Calculated properties

DFT-PBEsol predicts that orthorhombic WNbCSi (space group No. 25) (remark: without LO-TO splitting) has a highest Γ-point phonon frequency of 659 1/cm. DFT-PBEsol predicts that tetragonal ordered CdS0.5Se0.5 (space group No. 115) (-2.4% biaxial strain in the (001) plane) has a V/N of 26.1 Å3/atom. In experiments on unstrained ScPt3 (Pm-3m), the volume is 15.45 Å³/atom (diffraction). PET-MAD-S 1.6 (machine-learned potential) gives L12 ScPt3 (space group Pm-3m) (+3% uniaxial strain along [001]) a V/N of 16.0 Å3/atom. DFT-PBEsol predicts that cubic titanium chloride TiCl2 (space group No. 225) has a frequency of the lowest Γ-point optical mode (negative values denote imaginary frequencies) of 192.8 1/cm.